Simulation summary

formula & symmetry & system & method & result & expt. \\
\hline
ordered Ga₀.₅In₀.₅As₀.₅Sb₀.₅ & C2/m, monoclinic & - & GGA-PBEsol & density 7.046 g/cm³; mean distance to the nearest neighbour 2.826 Å; lattice constant a 5.986 Å; lattice constant b 5.652 Å; lattice constant c 6.085 Å; β of the conventional cell 119.2 ° & - \\
Co1 Fe3 & Cmmm, orthorhombic & - & WC & calculated band gap 0.00 eV & - \\
trigermanium tetranitride & I-43d, cubic & - & MACE-MPA-0 (machine-learned potential) & Vickers hardness (empirical estimate) 13.60 GPa; longitudinal speed of sound in a polycrystal 7.381 km/s; transverse speed of sound in a polycrystal 4.042 km/s; elastic Debye temperature 589.6 K & Ge3N4 (Fd-3m): nanoindentation hardness 31 GPa (polycrystal, nanoindentation) \\
NbS2 & - & sheet & GFN1-xTB (tight binding) & density of states within about 0.2 eV of the Fermi level 1.474 states/eV per atom & - \\